HSE06@PBE predicts that ordered SnS₁.₅Se₀.₅ (Cm, no. 8) (Cm ordered phase, 33% dissimilar pairs) has a calculated energy band gap of 1.28 eV. HSE06@PBE gives a nanosheet of Ge₄NF₄Cl a calculated energy band gap of 4.08 eV. PBE+D3(BJ) gives ordered In₀.₈Ga₀.₂P₀.₄Sb₀.₆ (R3m, no. 160) ([0001] axis strained uniaxially by +2.4%) a calculated energy band gap of 0.00 eV. HSE06@PBE predicts that ordered Mg₀.₂₅Cd₀.₅Zn₀.₂₅S (P3m1, no. 156) (-3.6% uniaxial deformation along [11-20], cell otherwise fixed) has a calculated energy band gap of 2.62 eV. HSE06@PBE predicts that HgZn₅Te₆ (Cm, no. 8) has a calculated energy band gap of 1.64 eV. HSE06 predicts that ordered Al₀.₂₅Ga₀.₇₅As (P-43m, no. 215) (at the lattice parameters of AlIn₃As₄) has a calculated energy band gap of 0.52 eV. When Al0.25Ga0.75As (alloy, F-43m) is measured, the band gap is 1.81 eV (film, 300 K, direct, reflectivity). HSE06@PBE predicts that zinc-blende AlP has a calculated energy band gap of 2.31 eV. In experiments on AlP (F-43m), the band gap is 2.43 eV. PBE0@PBE predicts that KCaSnNbO₆ (F-43m, no. 216) has a calculated energy band gap of 6.24 eV. r²SCAN predicts that EuTiO3 (I4/mcm) (+2.4% biaxial strain in the (001) plane) has a calculated energy band gap of 0.00 eV. optB88-vdW predicts that GaSe (Fm-3m) has a calculated energy band gap of 0.00 eV. Experiment gives GaSe (phase not stated) a band gap of 2.0 eV. r²SCAN predicts that Mg₂ScTa (Pmm2, no. 25) has a calculated energy band gap of 0.00 eV. LDA gives wurtzite MgTe (P63mc) (+1% biaxial strain in the (0001) plane) a calculated energy band gap of 2.31 eV. In experiments on unstrained MgTe (β, wurtzite, P63mc), the band gap is 3.49 eV (direct). B3LYP gives ScLuO₃ (P3m1, no. 156) a calculated energy band gap of 5.72 eV. GW (G0W0 from PBE) predicts that zinc-blende CdS (F-43m, no. 216) (ε_biax = +1.5% in the (110) plane) has a calculated energy band gap of 1.80 eV. Experiment gives unstrained CdS (cubic, F-43m) a band gap of 2.5 eV (direct). rSCAN gives CuTiPSb (P3m1, no. 156) (2 GPa) a calculated energy band gap of 0.00 eV. HSE06@PBE gives cubic Ba₂BiTaO₆ (Fm-3m, no. 225) a calculated energy band gap of 3.89 eV. Experimentally, Ba2BiTaO6 (R-3) has a band gap of 3.2 eV (film, 40 nm, optical absorption). LDA predicts that ZnSe (P6₃mc, no. 186) has a calculated energy band gap of 0.94 eV. In experiments on ZnSe (phase not stated), the band gap is 2.7 eV (300 K, direct; zincblende and wurtzite not distinguished). PBE+D3 gives Ga₃AsSb₂ (Imm2, no. 44) a calculated energy band gap of 0.00 eV. rev-vdW-DF2 predicts that MgGeO2 (P4mm) (at 1.5 GPa) has a calculated energy band gap of 1.50 eV. HSE03 gives Si₃As₄ (P31c, no. 159) a calculated energy band gap of 0.57 eV. r2SCAN+D3(BJ) predicts that AgF (I4/mmm) has a calculated energy band gap of 0.00 eV. In experiments on AgF (rocksalt, Fm-3m), the band gap is 2.8 eV (indirect). revPBE predicts that antiperovskite Fe3GaN (Pm-3m) (spins ferromagnetic) has a calculated energy band gap of 0.00 eV. HSE06 predicts that NaCrP₂S₇ (C2, no. 5) has a calculated energy band gap of 2.82 eV. optB88-vdW gives ordered Cd₀.₅Hg₀.₅S₀.₅Se₀.₅ (P3m1, no. 156) (ε_biax = -1% in the (0001) plane) a calculated energy band gap of 0.00 eV.